We ran HSEsol on SrLa3Zn2 in P4/mmm and found that its calculated bandgap energy is 0.0 eV.

We ran HSE06 on Cu₂MoTi₃(110) surface in P4/mmm, tetragonal (4.4 Å thick layer) and found that its calculated bandgap energy is 0.0 eV.

We ran PBEsol on In₆Pd₂Rh(11-20) surface in P-3m1, trigonal (6.7 Å thick layer) and found that its calculated bandgap energy is 0.0 eV.

When NpS₂(001) surface in P4/nmm, tetragonal (7.5 Å thick layer) is calculated with HISS, the calculated bandgap energy is 0.0 eV.

We ran PBEsol+DMFT on CoRh₄(001) surface in C2/m, monoclinic (5.6 Å thick layer) and found that its calculated bandgap energy is 0.0 eV.

When In₂Au₃Pt(100) surface in C2/m, monoclinic (12.7 Å thick layer) is calculated with PBEsol, the calculated bandgap energy is 0.0 eV.

When SnZrO₄ in I4₁md, tetragonal is calculated with DD-RSH-CAM, the calculated bandgap energy is 5.2 eV.

When Pd₂Rh₇Ni in C2, monoclinic is calculated with r²SCAN+rVV10, the calculated bandgap energy is 0.0 eV.

We ran r²SCAN on Np2Ni2In in P4/mbm (remark: not the ground state) and found that its calculated bandgap energy is 0.0 eV.

When Ca₃SrGe₂(110) surface in Pmc2₁, orthorhombic (12.8 Å thick layer) is calculated with HSEsol+SOC, the calculated bandgap energy is 0.5 eV.

When InPt₄Fe₃ in Pmmm, orthorhombic is calculated with HSE06, the calculated bandgap energy is 0.0 eV.

We ran HISS on GaZn₃La₄ in R-3m, rhombohedral and found that its calculated bandgap energy is 0.0 eV.

When the (110) surface of TiMnIrGe in F-43m (8.4 Å film) is calculated with HSE06, the calculated bandgap energy is 0.0 eV.

When Zr4S7Se in Cm is calculated with evGW0@r²SCAN, the calculated bandgap energy is 1.9 eV.

When bulk HfV2Ga4 (I4/mmm) is measured, the band gap is 0 eV (a metal, no gap). When the (101) surface of HfV2Ga4 in I4/mmm (16.0 Å film) is calculated with r²SCAN+D3(BJ)-ATM+SOC, the calculated bandgap energy is 0.0 eV.

We ran HSE06 on CdCu₂SiS₃Se in Cm, monoclinic and found that its calculated bandgap energy is 2.1 eV.